Task: estimate the DFT (r2SCAN) result for Bi2Ge2O7 (Fd-3m) (+2.4% uniaxial strain along [001]).
Answer: directionally averaged hole effective mass (harmonic mean) 2.502 mₑ, energy relative to the unstrained structure 4.811 meV per atom and stress along the uniaxial loading direction (positive for tension) 5.580 GPa

Q: What does DFT (LDA) give for CaSn2Te3 (calcium tin telluride) (P-3m1) (+2% biaxial strain in the (0001) plane)?
A: The theoretical band-gap energy is 0.4 eV.

Task: estimate the PET-OMat-S+D3(BJ) (machine-learned potential) result for CaGa4O7 (calcium gallium oxide) (C2/c) (+3% shear strain between [100] and [010]).
Answer: energy relative to the unstrained structure 0.808 meV per atom and shear stress 0.606 GPa

Task: estimate the MACE-MPA-0 (machine-learned potential) result for BaSbAsO6 (P312).
Answer: E_f -2.0 eV/atom

Task: estimate the hybrid DFT (HSE06) result for TlScF6 (thallium scandium fluoride) (R-3) (remark: doubtful: it relaxed to a cell whose proportions differ from the given one's by over 8%).
Answer: CBM effective mass 0.84 mₑ

Task: estimate the PET-OMat-S (machine-learned potential) result for VRu4Ge3 (vanadium ruthenium germanide) (I4/mmm).
Answer: single-crystal elastic constant C44 59.39 GPa, Poisson's ratio (Hill) 0.346, longitudinal wave speed cL in a polycrystal 5.547 km/s, transverse elastic wave velocity in the polycrystal 2.692 km/s and Debye temperature from elastic constants 374.8 K

Task: estimate the WC result for ordered In0.4Ga0.6As0.4Sb0.6 (R3m) (remark: doubtful: it includes the strain energy of another functional's geometry).
Answer: E_f -0.1 eV/atom

Q: What does hybrid DFT (HSE06) give for Ba2ZrSnO6 (barium zirconium tin oxide) (P4/mmm)?
A: The CBM effective mass is 0.39 mₑ.

Q: What does PET-OMat-S (machine-learned potential) give for Zr3O (zirconium oxide) (R-3c) (+2.25% uniaxial strain along [11-20])?
A: The cell volume per atom is 18 Å^3/atom.
Experiment gives unstrained Zr3O (R-3c) a volume of 17.83 Å³/atom (diffraction).

Task: estimate the DFT (PBEsol) result for tantalum pentoxide (C2/m) (-2.25% biaxial strain in the (010) plane).
Answer: directionally averaged hole effective mass (harmonic mean) 1.245 mₑ, energy relative to the unstrained structure 8.673 meV per atom and average in-plane stress (σxx + σyy)/2 (tensile > 0) -3.280 GPa

Q: What does SevenNet-0 (machine-learned potential) give for CaV3O8 (calcium vanadium oxide) (P2_1/m)?
A: The lowest q = 0 optical phonon frequency ν_opt (minus sign if imaginary) is -66.49 cm-1.

Q: What does DFT (r2SCAN) give for MgCdZnSe3 (magnesium cadmium zinc selenide) (P6_3mc)?
A: The directionally averaged hole effective mass (harmonic mean) is 0.515 mₑ and the median energy of optical transitions is 5.961 eV.

Task: estimate the rev-vdW-DF2 result for PoBiBr (P3m1) (+2% uniaxial strain along [11-20]).
Answer: CBM effective mass 0.12 mₑ

Task: estimate the SG4 result for the Ca-In-Sn compound CaInSn (P6_3/mmc).
Answer: cell volume per atom 26 Å^3/atom

Q: What does DFT (LDA) give for Ni4AgSe8 (nickel silver selenide) (F-43m) (+1.6% uniaxial strain along [111])?
A: The theoretical band-gap energy is 0.0 eV.

Task: estimate the DFT (PBEsol) result for LuFeGe2 (lutetium iron germanide) (Cmcm) (-4.5% biaxial strain in the (001) plane, other dimensions held).
Answer: DOS near EF (about ±0.2 eV) 0.772 states/eV per atom, energy relative to the unstrained structure 58.06 meV per atom and average in-plane stress (σxx + σyy)/2 (tensile > 0) -13.67 GPa

Task: estimate the DFT (PBEsol) result for Sr2MgPBi (P4/mmm).
Answer: cell volume per atom 32 Å^3/atom

Task: estimate the hybrid DFT (HSE06) result for 36H-silicon carbide (-2.25% biaxial strain in the (0001) plane) (remark: doubtful: the cell may not be fully relaxed).
Answer: theoretical band-gap energy 2.6 eV
In experiments on unstrained SiC (6H, P63mc), the band gap is 2.9 eV (300 K, indirect).

Task: estimate the N12 result for the Zr-Ag-In compound ZrAgIn (P-62m).
Answer: E_f -0.2 eV/atom

Q: What does LAK give for Y3TiO (yttrium titanium oxide) (Pm-3m)?
A: The cell volume per atom is 23 Å^3/atom.

Task: estimate the DFT (r2SCAN) result for KCaSbCl6 (P312).
Answer: E_f -1.9 eV/atom

Q: What does DFT (PBEsol) give for an isolated sheet of zinc chloride?
A: The ionization potential is 7.7 eV.

Task: estimate the DFT (LDA) result for Y2Hf2Co3 (R-3m) (remark: doubtful: it includes the strain energy of another functional's geometry).
Answer: E_f -0.3 eV/atom

Task: estimate the DFT (PBEsol) result for Ag6Si (silver silicide) (R-3m).
Answer: E_f 0.1 eV/atom